Simulation summary

[r²SCAN] Rh9Co2Fe (space group P4/mmm): bulk modulus = 249 GPa
[r2SCAN+U] Na4UMo4O16 (space group I41/a): bulk modulus = 47 GPa
[r²SCAN] CsBaCO3F (space group P-6m2): bulk modulus = 41 GPa
[r2SCAN+U] perovskite CrInO3: bulk modulus = 213 GPa
[r²SCAN] Pd5TiSi (space group P4/mmm): bulk modulus = 190 GPa
[r2SCAN+rVV10] PbCs4Cl6 (space group R-3c): bulk modulus = 16 GPa [expt.: bulk modulus 13.2 GPa (trigonal phase I, single crystal, 300 K, high-pressure single-crystal X-ray diffraction)]
[r²SCAN] BiAuAg (space group P4/nmm): bulk modulus = 87 GPa
[r2SCAN+U] Fe10O11 (space group P-1): bulk modulus = 167 GPa